First-principles data

Crystal & Space group & System & Method & Remark & Result & lab value \\
\hline
Ti₂CSb & R3̄m & - & GGA-PBEsol & without LO-TO splitting & highest-frequency Γ mode without LO–TO splitting 630 1/cm & - \\
PtReHfSe₆ & P3m1 & - & r²SCAN & doubtful: it includes the strain energy of another functional's geometry & ΔE_f -0.67 eV/atom & - \\
CoIrRuNb & Pmmm & +1.6% biaxial (001) strain at constant perpendicular cell length & r²SCAN & without LO-TO splitting & highest-frequency Γ mode without LO–TO splitting 188 1/cm & - \\
GaAlCs₂F₈ & I4/mmm & - & r²SCAN & - & ε_∞ (isotropic average) 2.219; n_avg (long-wavelength limit, mean over directions) 1.490; Δn (n_e − n_o) -0.017 & - \\
ReK₂RbO₄ & I4̄ & external pressure of 5 GPa & HISS & - & computed smallest direct gap 4.438 eV & - \\
MgCd3S2Se2 & R3m & - & MACE-MPA-0 (machine-learned potential) & - & mean atomic volume 27.4 Å³/atom & - \\
Al2BP2As & P3m1 & -0.5% biaxial strain in the (10-10) plane & PET-MAD-S 1.6+D3(BJ) (machine-learned potential) & - & mean κ_lat (T = 300 K) 61.52 W m-1 K-1; κ_L (⊥ c, 300 K) 65.88 W m-1 K-1; lattice contribution to the c-axis thermal conductivity at room temperature 52.80 W m-1 K-1; isotopically pure lattice thermal conductivity κ_pure at room temperature, averaged over x, y and z 61.94 W m-1 K-1 & - \\
SnNiCuAgTe₄ & I4̄ & - & GGA-PBEsol & - & wavenumber of the lowest-lying optical phonon at the Brillouin zone centre (negative if imaginary) 44.98 1/cm & - \\
AlAg₃ & Cmmm & - & AM05 & - & density of states within about 0.2 eV of the Fermi energy 0.270 states/eV per atom; Fermi velocity averaged over the Fermi surface 9.891 10⁵ m/s; isotropically averaged Drude plasma energy 7.859 eV; directionally averaged resistivity–mean free path product 9.699 10⁻¹⁶ Ω m² & - \\
ZnIr₂Zr & P4/mmm & - & GGA-PBEsol & - & bulk modulus 225 GPa & - \\
CdPt₂Sc & Fmmm & - & rSCAN & - & density of states within about 0.4 eV of the Fermi energy 0.344 states/eV per atom & - \\
dicalcium silicate & Fddd & - & GGA-PBEsol & - & mean atomic volume 13.0 Å³/atom & Ca2SiO4 (P21/c): volume = 12.32 Å³/atom (diffraction) \\
MoTa₂Si₆ & C222 & - & GGA-PBEsol & - & mean atomic volume 14.0 Å³/atom & - \\
NiB₂ & P6₃/mmc & - & optB88-vdW & - & density of states within about 0.2 eV of the Fermi energy 0.450 states/eV per atom & - \\
SrBaKO₆I & R3 & - & MACE-MPA-0 (machine-learned potential) & - & ΔE_f -1.83 eV/atom & - \\
IrMo₃ & Pm3̄n & -1% axial strain in the [111] direction & PET-OMat-S (machine-learned potential) & - & wavenumber of the lowest-lying optical phonon at the Brillouin zone centre (negative if imaginary) 93.39 1/cm & - \\